PBEsol+U run on wakefieldite (yttrium orthovanadate), biaxial ε_∥ = -4.5%, (001) plane finished: V/N = 12.5 Å³ per atom; vs experiment: unstrained YVO4 (I41/amd): volume = 13.28 Å³/atom (diffraction)